[r2SCAN meta-GGA] ScNb5C6 [P4/mmm], (110) surface: work function = 3.69 eV
[r2SCAN meta-GGA] Ga1 In3 [P4/mmm, #123]: volume = 24.3 Å³/atom
[r²SCAN+rVV10] Ba2 Ga2 Ge1 N8 P2 [Pmn2_1, #31]: density = 5.43 g/cm³, energy above competing phases = 87 meV/atom, cohesive energy = 4.86 eV/atom
[r²SCAN with independent particles and HSE06's gap] TaW12ReS28 [Pm]: spread of the onset of absorption between polarisations = 0.57 eV, electronic permittivity by independent particles = 10.78, limiting solar efficiency of a film 500 nm thick = 11.3 %, absorption coefficient at 589 nm = 0.13 per μm
[r2SCAN meta-GGA] As7 Ge8 Hf1 Se1 Ta7 [Pm, #6]: magnetic moment = 0.00 μB/atom
[r2SCAN meta-GGA] Be3MnS4 [I-42m]: largest atomic moment = 4.12 μB, magnetisation = 0.00 T, lead of parallel spins over the best other order = -10 meV per magnetic atom
[r²SCAN, for the best-conducting or the mean polarisation] Cr1 Re2 Ti1 [Fm-3m, #225] (remark: above a zero of ε1 at 0.28 eV that is too damped to count): energy of the lowest plasmon for the best-conducting or the mean polarisation = 16.75 eV
[r²SCAN+rVV10] As4 Cu1 Ga1 Si2 [I-4, #82]: magnetic moment = 0.00 μB/atom
[HSEsol] Cs2ZnO2 [Ibam]: formation energy = -1.31 eV/atom
[HSE06 hybrid DFT] Li2 Mg1 Sb1 Sc1 Sn1 [P3m1, #156]: volume = 20.9 Å³/atom
[G0W0@r²SCAN] B1 N2 O6 P3 [C2, #5]: computed least direct gap by G0W0 with spin-orbit coupling = 9.40 eV, computed excess of the least direct gap over the band gap by G0W0 with spin-orbit coupling = 0.56 eV
[AMSET without the carriers' screening of phonons (r²SCAN's bands fitted to HSE06's, with spin-orbit coupling)] Bi1 In1 Ni2 Zr2 [I-42d, #122], temperature: 900, bands: hse06, carriers: electrons, doping: 19: mobility of electrons at 900 K by AMSET = 82 cm²/(V s), mobility of electrons at 900 K by AMSET along the second-best axis = 80 cm²/(V s), share of polar phonons in the pure crystal's scattering of electrons at 900 K = 98 %, rate at which polar phonons scatter electrons in the pure crystal at 900 K = 39.4 per ps, mobility with 10¹⁹ electrons per cm³ at 900 K by AMSET = 75 cm²/(V s), conductivity with 10¹⁹ electrons per cm³ at 900 K by AMSET = 245 S/cm
[r2SCAN meta-GGA] CaNi2O4 [Pnma]: shear modulus = 65 GPa, Young's modulus = 176 GPa
[r²SCAN+U] Cr1 Mg30 Ni1 O32 [P4/mmm, #123] (remark: the magnetic order is undecided): largest atomic moment = 3.17 μB, magnetisation = 0.12 T, lead of parallel spins over the best other order = 0.0 meV per magnetic atom
[r2SCAN meta-GGA] Mn2 Si1 [P4/nmm, #129], (001)-oriented surface: surface energy = 1.32 J/m2
[QSGW with the vertex] O6 Si2 Ti1 [C2, #5]: band gap by QSGW with the vertex = 8.39 eV, least direct gap by QSGW with the vertex = 8.46 eV
[r²SCAN+rVV10] B4 Gd2 Ir1 Mn1 [P2_1/m, #11]: formation energy = -0.61 eV/atom
[r2SCAN meta-GGA] Hf6 Mo1 Zn5 [Cmmm, #65]: resistivity at 300 K = 58.6 μΩ cm
[r²SCAN+rVV10] Ge8 S1 Se7 [P-1, #2]: density = 5.18 g/cm³, energy above competing phases = 30 meV/atom, cohesive energy = 3.62 eV/atom
[HSE06 with spin-orbit coupling, on the junction's k-mesh] Ga2 Mg3 Sb2 Se2 Te1 [Imm2, #44], donors: 5, acceptors: 5, bias: 0.3: computed band gap of the junction's crystal, with spin-orbit coupling = 1.63 eV
[r²SCAN+U] B2 Cr1 O6 Sc1 [R-3, #148], temperature: 300: share of the heat-carrying phonons' scattering that is by four-phonon collisions at 300 K by the Boltzmann equation in r2SCAN+U = 3.2 %, free path beyond which half of the heat is carried at 300 K by the Boltzmann equation in r2SCAN+U = 53.3 nm
[r2SCAN meta-GGA] NaBaNb2O6 [Fm-3m], (210) surface: surface energy = 1.43 J/m2
[r2SCAN meta-GGA] Sb1 Sc1 Se1 Y1 [R3m, #160]: density = 5.59 g/cm³, energy above competing phases = 48 meV/atom, cohesive energy = 4.88 eV/atom, states at Fermi level = 0.43 per eV per atom
[Boltzmann equation in PET-MAD, on a structure that the potential relaxed and DFT didn't] Cs2CaSe2O6 [R-3m], temperature: 300: share of the lattice thermal conductivity that is tunnelling between modes at 300 K by the Boltzmann equation in a learned potential = 15.00 %, share of the heat-carrying phonons' scattering that is by four-phonon collisions at 300 K by the Boltzmann equation in a learned potential = 20.0 %, free path beyond which half of the heat is carried at 300 K by the Boltzmann equation in a learned potential = 5.5 nm, lattice thermal conductivity along a at 300 K by the Boltzmann equation in a learned potential = 1.55 W/(m K), lattice thermal conductivity along b at 300 K by the Boltzmann equation in a learned potential = 1.55 W/(m K), lattice thermal conductivity along c at 300 K by the Boltzmann equation in a learned potential = 0.85 W/(m K)
[r2SCAN meta-GGA] Al4 Ge2 Nd1 Ni1 [R-3m, #166], (10-14)-oriented surface, spin polarisation off: surface energy = 1.01 J/m2
[r2SCAN meta-GGA] Co3 Fe5 [Im-3m, #229]: shear modulus = 122 GPa, Young's modulus = 306 GPa
[r2SCAN meta-GGA] Ta1 W1 [Cmmm, #65]: shear modulus = 85 GPa, Young's modulus = 229 GPa
[r2SCAN meta-GGA] Al1 Cr2 Nb3 O12 [P2/c, #13]: formation energy = -2.83 eV/atom
[HSE06 hybrid DFT] zircon-type tantalum borate: volume = 8.8 Å³/atom [measured: volume = 8.82 Å³/atom (diffraction)]
[r2SCAN meta-GGA] Ba2 Ge1 [Pnma, #62]: volume = 39.0 Å³/atom [measured: volume = 38.42 Å³/atom (diffraction)]
[r²SCAN's bands fitted to HSE06's (with spin-orbit coupling)] MgCd3Se4 [P-43m]: band gap of the bands used, in HSE06 with spin-orbit coupling = 1.90 eV
[Boltzmann transport with scattering in proportion to the density of states (r²SCAN's bands fitted to HSE06's, with spin-orbit coupling)] B1 lanthanum nitride, temperature: 600, bands: hse06, doping: 19: Seebeck coefficient with 10¹⁹ electrons per cm³ at 600 K, with scattering in proportion to the density of states = -291 μV/K, Seebeck coefficient with 10¹⁹ holes per cm³ at 600 K, with scattering in proportion to the density of states = 378 μV/K